First-principles data

formula, symmetry, method, formation energy [eV/atom], experimental value
Na3AsSe3, No. 198, r2SCAN+rVV10, -0.9, -
AgNO2, No. 44, r2SCAN+rVV10, -0.2, formation enthalpy -44.4 kJ/mol (298.15 K)
CoCu3Ga6, No. 156, r2SCAN, -0.1, -
Sr2IrNbO6, No. 12, r2SCAN, -2.6, -
AgGaO2, I-42d, r2SCAN, -1.3, -
BiSc15W16N48, No. 146, r2SCANh, -1.0, -
B2 HfRh, -, PBEsol, -0.8, "formation enthalpy -191.6 kJ/mol, or -0.9929 eV/atom (experimental value quoted from Topor and Kleppa)"
Cu2CoO4, Fd-3m, r2SCAN+U, -0.8, -
Zr2Mo3Co, No. 194, r2SCAN, -0.1, -
BaAgIn2Sn, No. 107, r2SCAN, -0.5, -
Mn4FeSi3, No. 162, r2SCAN, -0.4, -
SrCu4Al6, No. 187, r2SCAN, -0.3, -
MgBeSn2P4, No. 82, r2SCAN, -0.3, -
Na4Sn2Si3O12, No. 167, r2SCAN, -2.4, -
Sb2Se2S, No. 166, rev-vdW-DF2, -0.3, -
Sr24Nb15VO64, R3m, r2SCAN, -3.1, -
KZnGaF6, P312, r2SCAN, -2.9, -
scheelite-type CaZnF4, -, PBE0, -3.3, -
Ta2V3Ru, R-3m, r2SCAN, -0.3, -
Co2SiO4, Pnma, r2SCAN, -1.9, "formation enthalpy -353 kcal/mol, or -2.19 eV/atom (single crystal, 298 K)"
CuAlGeSe4, No. 82, r2SCAN, -0.6, -
B2 FeRh, Pm-3m, r2SCAN, -0.2, -
Na3Mg2F7, I4/mmm, r2SCAN+rVV10, -3.4, -
FeIn36Te18Se17, No. 156, r2SCAN+rVV10, -0.5, -
Rb16MgHg7F32, No. 47, r2SCAN0, -2.5, -
MnZr2N3, No. 12, r2SCAN, -1.5, -
CF-type CaAl2O4, -, r2SCAN, -3.3, "CaAl2O4 (amorphous): formation enthalpy -545 kcal/mol (298 K, glass)"
Ba5Ca4Y4Mn4O21, No. 87, r2SCAN+U, -3.1, -
Bi2Sn2Se5, No. 164, HSE06+D3, -0.4, -
Sr3Si2As4, No. 15, r2SCAN+rVV10, -1.0, -
Pb8Ti7SnO24, No. 221, HSE06, -2.2, -
ScMg2, Cmcm, r2SCAN, 0.0, -